Simulation summary

At the r2SCAN+rVV10 level, S2 Sb1 Se2 Sn1 [P-3m1, No. 164] shows a volume per atom of 25 Å³ per atom.
At the DFT (r2SCAN) level, Cu1 Li1 Mg1 S4 Sn1 [Pc, No. 7] shows a volume per atom of 21 Å³ per atom.
At the DFT (r2SCAN) level, Au12 Ta1 [Im-3, No. 204] shows a volume per atom of 18 Å³ per atom.
As measured, Ca3AsN (Pnma) has a volume of 21.54 Å³/atom (diffraction). At the DFT (r2SCAN) level, orthorhombic Ca3AsN shows a volume per atom of 21 Å³ per atom.
At the r2SCAN+rVV10 level, Ca1 Hf1 O4 Rb2 [Pbcm, No. 57] shows a volume per atom of 16 Å³ per atom.
As measured, SiC (R3m) has a volume of 10.36 Å³/atom (diffraction). According to DFT (r2SCAN), SiC (silicon carbide) [Pnnm, No. 58] has a volume per atom of 10 Å³ per atom.
According to r2SCAN+U+rVV10, Bi2Sb3Te5 [Pm] has a volume per atom of 33 Å³ per atom.
At the DFT (r2SCAN) level, Sr2RhH6 [Fm-3m] shows a volume per atom of 12 Å³ per atom.
According to r2SCAN+U+rVV10, Ba3NiO4 [R-3] has a volume per atom of 18 Å³ per atom.
At the DFT (r2SCAN) level, Mn1 Rh1 Sn1 Zn1 [I-4m2, No. 119] shows a volume per atom of 16 Å³ per atom.
At the DFT (r2SCAN) level, La2 O3 Te2 U1 [P4/nmm, No. 129] shows a volume per atom of 22 Å³ per atom.
As measured, IrSi (Pnma) has a volume of 13.99 Å³/atom (diffraction). At the DFT (r2SCAN) level, MnP-type IrSi [Pnma] shows a volume per atom of 14 Å³ per atom.
At the DFT (r2SCAN) level, O4 Pd1 Zn3 [P42/mmc, No. 131] shows a volume per atom of 12 Å³ per atom.
According to r2SCAN+rVV10, Al1 Ga3 Se6 [P2/m, No. 10] has a volume per atom of 25 Å³ per atom.
At the r2SCAN+rVV10 level, Ir2 Na1 Pt1 Te6 [P-31m, No. 162] shows a volume per atom of 26 Å³ per atom.
At the r2SCAN+rVV10 level, TlCdF3 [P4/nmm] shows a volume per atom of 16 Å³ per atom.
At the r2SCAN+rVV10 level, Ga2 Ge2 Se16 Sr6 Zn3 [I213, No. 199] shows a volume per atom of 26 Å³ per atom.
According to DFT (r2SCAN), Fe1 Ni2 Tl1 [P4/nmm, No. 129] has a volume per atom of 16 Å³ per atom.
In the lab, Mo1 O8 V2 (Cmm2) shows a volume of 13.18 Å³/atom (diffraction). According to r2SCAN+rVV10, Mo1 O8 V2 [Cmm2, No. 35] has a volume per atom of 13 Å³ per atom.
At the r2SCAN+rVV10 level, VS2 (vanadium disulfide) [R3, No. 146] shows a volume per atom of 18 Å³ per atom.
According to DFT (r2SCAN), Ag1 F4 Zn1 [Pc, No. 7] has a volume per atom of 13 Å³ per atom.
At the DFT (r2SCAN) level, Ta8N9 [P63/mcm] shows a volume per atom of 11 Å³ per atom.
According to DFT (r2SCAN), Na2 O10 Sr4 [C2/m, No. 12] has a volume per atom of 16 Å³ per atom.
According to DFT (r2SCAN), Al1 Fe1 Ir3 Li1 [P-6, No. 174] has a volume per atom of 13 Å³ per atom.